First-principles data

Compound	Space group	Case	Method	Remark	Result	measured
tetragonal Zr3GeO8	#121	In_Zr (8-fold site), 1 in 6	PBE	doubtful: the moment doesn't fit the electron count, so bands are partly filled on this k-mesh	total magnetization of the cell 0.780 μ_B; largest local magnetic moment (spin contribution) 0.066 μ_B	-
trigonal Zn2BeS3 (11-20)	#156	3.7 Å film	LAK	-	E_vac − E_VBM 6.72 eV	-
rhombohedral Sn5Si4Ge	#160	-	GFN1-xTB (tight binding)	-	volume per atom 27.4 A^3/atom	-
WS2	P63/mmc	sheet, 2 layers	rev-vdW-DF2	-	CBM depth below vacuum 4.10 eV	WS2 (R3m): electron affinity 3.62 eV (film, 1 layer, inverse photoemission with UPS)